DFT results

r²SCAN gives Ca3Si4 in P63/m, #176 an E_f of -0.53 eV atom⁻¹. Measurements on it find a formation enthalpy of -284.2 kJ/mol (powder, 298 K, Knudsen effusion mass spectrometry and microbalance).
r²SCAN predicts that Hf3Cr3Si3H2 in Pmmn, #59 has an E_f of -0.51 eV atom⁻¹.
r²SCAN predicts that Y2NbPd9 in P4/mmm, #123 has an E_f of -0.74 eV atom⁻¹.
r²SCAN predicts that Pt2Al3Si in Pmma, #51 has an E_f of -0.89 eV atom⁻¹.
r²SCAN predicts that Mg6As in Pmmn, #59 has an E_f of -0.24 eV atom⁻¹.
GGA-PBEsol gives Ti6NbGa in Amm2, #38 an E_f of -0.10 eV atom⁻¹.
r²SCAN gives TaSn in P-3m1, #164 an E_f of 0.02 eV atom⁻¹.
r²SCAN gives PtInSi2 in P21/m, #11 an E_f of -0.35 eV atom⁻¹.